[DFT (r2SCAN)] AuRbC₂ in #123: volume = 26.2 Å^3/atom
[DFT (PBEsol)] NiFePt₂Ca₄N₂ in #139, (001) plane strained biaxially by +1.6%: volume = 17.4 Å^3/atom
[HSEsol] CuRh₂Mg₃ in #65: volume = 14.5 Å^3/atom
[r2SCAN+D3(BJ)] ordered In₀.₃₇₅Ga₀.₆₂₅N in #156: volume = 12.8 Å^3/atom
[hybrid DFT (HSE06)] Ga₂In₂NP₂As in #25: volume = 20.7 Å^3/atom
[HSEsol] Mg2Os2P in P4/mbm: volume = 15.7 Å^3/atom
[DFT (r2SCAN)] CdPb₂S₂Se in #164, under 1 GPa: volume = 24.9 Å^3/atom
[PET-OMat-S (machine-learned potential)] CuNiLaSi in #187: volume = 18.2 Å^3/atom
[DFT (PBEsol)] alpha-quartz SiO₂: volume = 12.9 Å^3/atom; vs experimental value: volume = 12.56 Å³/atom (diffraction)
[hybrid DFT (HSE06)] V2H in C2/m: volume = 9.3 Å^3/atom
[DFT (r2SCAN)] AlScBa₂O₅ in #74: volume = 14.9 Å^3/atom
[rVV10] fluorite-type CoSi₂, [111] axis strained uniaxially by -2%: volume = 12.9 Å^3/atom; vs experimental value: unstrained CoSi2 (Fm-3m): volume = 12.87 Å³/atom (diffraction)